rhombohedral PtPdNi2 (R-3m); DFT (PBEsol); polycrystalline longitudinal sound velocity: 5.151 km/s; vt (polycrystal): 2.667 km/s; Debye characteristic temperature from elastic data: 379.2 K
orthorhombic BaSrPt2Sn6 (Amm2); hybrid DFT (HSE06); polycrystalline longitudinal sound velocity: 3.564 km/s; vt (polycrystal): 1.802 km/s; Debye characteristic temperature from elastic data: 201.7 K
orthorhombic Nb3VAu2 (Amm2); DFT (PBEsol); polycrystalline longitudinal sound velocity: 4.755 km/s; vt (polycrystal): 2.235 km/s; Debye characteristic temperature from elastic data: 294.5 K
orthorhombic In2Al3P3As2 (Imm2); DFT (PBEsol); polycrystalline longitudinal sound velocity: 5.557 km/s; vt (polycrystal): 3.047 km/s; Debye characteristic temperature from elastic data: 354.4 K
InGa5Al2As8 (C2); PET-OMat-S (machine-learned potential); polycrystalline longitudinal sound velocity: 4.754 km/s; vt (polycrystal): 2.757 km/s; Debye characteristic temperature from elastic data: 313.9 K
monoclinic Al2In4N4SbP (Cm); DFT (PBEsol); polycrystalline longitudinal sound velocity: 5.369 km/s; vt (polycrystal): 2.793 km/s; Debye characteristic temperature from elastic data: 358.4 K
monoclinic Ta2Nb2Se3S3 (Pm); DFT (PBEsol); polycrystalline longitudinal sound velocity: 4.561 km/s; vt (polycrystal): 2.591 km/s; Debye characteristic temperature from elastic data: 324.9 K
monoclinic Co4PtNi8 (C2/m); DFT (PBEsol); polycrystalline longitudinal sound velocity: 6.022 km/s; vt (polycrystal): 3.240 km/s; Debye characteristic temperature from elastic data: 487.1 K
monoclinic In6Al3GaP4As6 (Pm); MACE-MPA-0 (machine-learned potential); polycrystalline longitudinal sound velocity: 4.703 km/s; vt (polycrystal): 2.439 km/s; Debye characteristic temperature from elastic data: 275.0 K
half-Heusler LiMgBi; PET-OMAD-S (machine-learned potential); polycrystalline longitudinal sound velocity: 3.355 km/s; vt (polycrystal): 2.003 km/s; Debye characteristic temperature from elastic data: 223.9 K
ScHfIrPd (F-43m); PET-OMat-S (machine-learned potential); polycrystalline longitudinal sound velocity: 4.152 km/s; vt (polycrystal): 1.813 km/s; Debye characteristic temperature from elastic data: 233.8 K
Pt4NiAlCo4 (Cmmm); DFT (r2SCAN); polycrystalline longitudinal sound velocity: 4.883 km/s; vt (polycrystal): 2.605 km/s; Debye characteristic temperature from elastic data: 367.6 K
monoclinic Fe2Pt2Pd5 (C2/m); DFT (PBEsol); polycrystalline longitudinal sound velocity: 4.820 km/s; vt (polycrystal): 2.352 km/s; Debye characteristic temperature from elastic data: 325.4 K
orthorhombic Be3ZnTe2S2 (Cmm2); DFT (r2SCAN); polycrystalline longitudinal sound velocity: 5.482 km/s; vt (polycrystal): 3.205 km/s; Debye characteristic temperature from elastic data: 392.3 K
cubic ZrPtIn (F-43m); PET-OMat-S (machine-learned potential); polycrystalline longitudinal sound velocity: 3.833 km/s; vt (polycrystal): 1.542 km/s; Debye characteristic temperature from elastic data: 184.7 K
triclinic TiMo2W3PtAl (P1); DFT (PBEsol); polycrystalline longitudinal sound velocity: 5.421 km/s; vt (polycrystal): 2.842 km/s; Debye characteristic temperature from elastic data: 381.6 K
Al2InSi3C3N3 (P31m); MACE-MPA-0+D3(BJ) (machine-learned potential); polycrystalline longitudinal sound velocity: 9.096 km/s; vt (polycrystal): 5.242 km/s; Debye characteristic temperature from elastic data: 779.0 K
cubic TiTaMoRh (F-43m); PET-OMAD-S (machine-learned potential); polycrystalline longitudinal sound velocity: 5.361 km/s; vt (polycrystal): 2.849 km/s; Debye characteristic temperature from elastic data: 381.4 K
In4Ga2SbP5 (C2); PET-OMAD-S (machine-learned potential); polycrystalline longitudinal sound velocity: 4.614 km/s; vt (polycrystal): 2.502 km/s; Debye characteristic temperature from elastic data: 284.8 K
tetragonal GaBSi4P2 (I-4); DFT-LDA; polycrystalline longitudinal sound velocity: 8.065 km/s; vt (polycrystal): 4.877 km/s; Debye characteristic temperature from elastic data: 621.6 K
rock-salt ZnO (Fm-3m); DFT (PBEsol); polycrystalline longitudinal sound velocity: 6.338 km/s; vt (polycrystal): 3.167 km/s; Debye characteristic temperature from elastic data: 494.9 K [experiment: ZnO (P63mc): longitudinal speed of sound 6.4 km/s (300 K), transverse speed of sound 2.84 km/s (Voigt-Reuss-Hill average of measured elastic constants), Debye temperature 416 K]
hexagonal MnPtGe (P-6m2); DFT (PBEsol); polycrystalline longitudinal sound velocity: 4.086 km/s; vt (polycrystal): 1.736 km/s; Debye characteristic temperature from elastic data: 238.8 K
Ti4Au4AlTl3 (P-43m); HISS; polycrystalline longitudinal sound velocity: 4.087 km/s; vt (polycrystal): 1.994 km/s; Debye characteristic temperature from elastic data: 244.7 K
monoclinic Hf4Ta4GaSi3 (P2); DFT (PBEsol); polycrystalline longitudinal sound velocity: 5.135 km/s; vt (polycrystal): 3.059 km/s; Debye characteristic temperature from elastic data: 391.7 K